Calculated properties

r2SCAN gives Ti₂SiMoC₄ in C2/m a Debye temperature (elastic) of 888.1 K.
PBEsol predicts that B2Al3As4Sb in Imm2 has a Debye temperature (elastic) of 397.7 K.
r2SCAN gives Rb₂Li₂ZrSe₄ in C222 a Debye temperature (elastic) of 174.9 K.
MACE-MPA-0 (machine-learned potential) gives HgScAu in Cmcm a Debye temperature (elastic) of 191.5 K.
SOGGA predicts that Sr₅Se₄Te in I4/m has a Debye temperature (elastic) of 252.7 K.
PBEsol predicts that D022 TiAl3 in I4/mmm has a Debye temperature (elastic) of 679.2 K. In the lab, it shows a Debye temperature of 681 K (single crystal, 295 K, from elastic constants, ultrasonic velocities).
PBEsol gives Ti₃Cr₂N₄ in C2/m (at 4 GPa) a Debye temperature (elastic) of 843.4 K.
HSE06 predicts that MgMn₂NbO₆ in P1 has a Debye temperature (elastic) of 549.1 K.
r2SCAN predicts that MgSc₂SiSe₆ in R3̄ has a Debye temperature (elastic) of 291.7 K.
r2SCAN predicts that CsLuTe₂ in P6₃/mmc has a Debye temperature (elastic) of 169.6 K.
HSE06 predicts that Sc₂AsSe in Pmmn has a Debye temperature (elastic) of 417.8 K.
r2SCAN predicts that Mg₄S₂SeTe in P4̄m2 has a Debye temperature (elastic) of 279.1 K.
PET-OMAD-S (machine-learned potential) gives In₄AlPSb₄ in Imm2 a Debye temperature (elastic) of 205.3 K.
PBEsol predicts that KInI₃ in R3 has a Debye temperature (elastic) of 103.7 K.
r2SCAN gives MoFeCoGe in F4̄3m a Debye temperature (elastic) of 409.5 K.
PBEsol gives Cd₄ZnSeTe₄ in Cm a Debye temperature (elastic) of 175.0 K and a direction-averaged hole mass mh (harmonic mean) of 0.145 m₀.